Benchmark for C16H6S6 (C2/c)

### Volume
| source | value | notes |
|---|---|---|
| r2SCAN+rVV10 | 12.43 Å³/atom | calculated |
| r2SCAN+D3(BJ) | 12.55 Å³/atom | calculated |
| r2SCAN+D4 | 12.64 Å³/atom | calculated |
| r2SCAN+D3(BJ)-ATM | 12.72 Å³/atom | calculated |
| PET-MAD-S 1.6+D3(BJ) (machine-learned potential) | 12.63 Å³/atom | calculated |
| HSE06+D3(BJ) | 12.54 Å³/atom | calculated |
| rVV10 | 12.55 Å³/atom | calculated |
| lab | 12.73 Å³/atom | 160 K, diffraction |